Computed values

| Crystal | Space group | Case | expt. | Method | Volume [Å^3/atom] |
|---|---|---|---|---|---|
| HfAlCN | P3m1 | - | - | PBEsol | 11.0 |
| Al3P2Sb | I-4m2 | +1.6% (001) biaxial strain | - | PBE+D3 | 23.7 |
| PtCuAl | Imm2 | - | - | PBEsol | 13.4 |
| InAl3N4 | P3m1 | - | - | PET-MAD-S 1.6 (machine-learned potential) | 11.6 |
| TaW | P4/nmm | 4:4 superlattice | - | PBEsol | 16.6 |
| TiAgAl2 | P3m1 | - | - | PBEsol | 16.2 |
| α-NiS | P63/mmc | - | volume = 13.71 Å³/atom (300 K, diffraction) | r2SCAN | 13.2 |
| InCuS2 | P3m1 | - | InCuS2 (I-42d): volume = 21.22 Å³/atom (diffraction) | BLYP | 21.5 |
| Ba-I | - | - | volume = 63.44 Å³/atom (300 K, diffraction) | PBEsol | 58.0 |
| antifluorite Rb2S | - | under 4 GPa pressure | Rb2S (Fm-3m) at ambient pressure: volume = 37.31 Å³/atom (diffraction) | LDA | 31.0 |
| Ta2GaC MAX phase | P63/mmc | - | - | r2SCAN | 14.2 |
| zinc-blende BP | F-43m | +1.5% (110) biaxial strain | unstrained BP (F-43m): volume = 11.68 Å³/atom (diffraction) | PET-OMAD-S (machine-learned potential) | 11.8 |
| hexagonal close-packed Lu | - | - | volume = 29.50 Å³/atom (diffraction) | r2SCAN | 29.0 |
| AlB2 | P6/mmm | - | - | r2SCAN | 8.4 |
| beta-SiC | - | - | volume = 10.35 Å³/atom (diffraction) | PBEsol | 10.4 |
| tetragonal PbTiO3 | P4mm | +1% biaxial strain in the (001) plane | unstrained PbTiO3 (P4mm): volume = 12.62 Å³/atom (298 K, diffraction) | PBEsol | 12.6 |